Calculated properties

PBE run on K5UP4 (space group Cmc21) finished: average volume per atom = 39.3 Å3/atom
PBEsol run on orthorhombic Sm3Hg5 (space group Cmcm) finished: average volume per atom = 24.6 Å3/atom
r2SCAN+rVV10 run on SrLaTaO5 (space group Cmc21) finished: average volume per atom = 13.7 Å3/atom
PBE run on tetragonal Mn2Pd5Ge (space group P4/mmm) finished: average volume per atom = 15.1 Å3/atom
r2SCAN+U run on Ca7Fe2O10 (space group P-3m1) finished: average volume per atom = 13.3 Å3/atom
PBE run on cubic Fe3Co3Ga2 (space group Im-3m) finished: average volume per atom = 11.9 Å3/atom
r2SCAN+rVV10 run on trigonal Eu3Be4Si2As2 (space group P-3m1) finished: average volume per atom = 18.9 Å3/atom
r2SCAN run on monoclinic PdSnF8 (space group C2) finished: average volume per atom = 12.8 Å3/atom
r2SCAN run on Cs5MnO4 (space group P-1) finished: average volume per atom = 27.9 Å3/atom
r2SCAN+rVV10 run on monoclinic Li3Ca2(CN2)2(N3)3 (space group C2/m) finished: average volume per atom = 12.4 Å3/atom
r2SCAN+rVV10 run on Sr2CaAsN (space group Imma) finished: average volume per atom = 24.3 Å3/atom
r2SCAN run on hexagonal Na3Sb7 (space group P63mc), NSP calculation finished: average volume per atom = 41.3 Å3/atom
r2SCAN run on V3MoIr2B4 (space group Pmm2) finished: average volume per atom = 10.3 Å3/atom
r2SCAN+rVV10 run on orthorhombic GaIrSe2 (space group Pmc21), NSP calculation finished: average volume per atom = 19.6 Å3/atom
PBE run on TmMg3 (space group R-3m) finished: average volume per atom = 24.8 Å3/atom
r2SCAN+U run on monoclinic Lu2CoRhO6 (space group P21/c) finished: average volume per atom = 10.5 Å3/atom
PBEsol run on tetragonal ScRe4Si2 (space group P42/mnm) finished: average volume per atom = 15.3 Å3/atom
PBE run on filled skutterudite LaOs4P12 (space group Im-3) finished: average volume per atom = 15.9 Å3/atom
r2SCAN run on trigonal Sr8LaMn (space group P-3m1) finished: average volume per atom = 51.6 Å3/atom
PBE run on orthorhombic ScZrBi (space group Pmmn) finished: average volume per atom = 24.0 Å3/atom
HSEsol run on TlSe-type thallium monosulfide finished: average volume per atom = 25.5 Å3/atom; vs experiment: volume = 25.76 Å³/atom (diffraction)
r2SCAN run on tetragonal LaCuSn2 (space group P4/nmm) finished: average volume per atom = 25.4 Å3/atom
r2SCAN+U run on NiMn2O6 (space group P42/mnm) finished: average volume per atom = 9.0 Å3/atom
r2SCAN run on Cs2Hg3Te4 (space group P42/mcm) finished: average volume per atom = 39.1 Å3/atom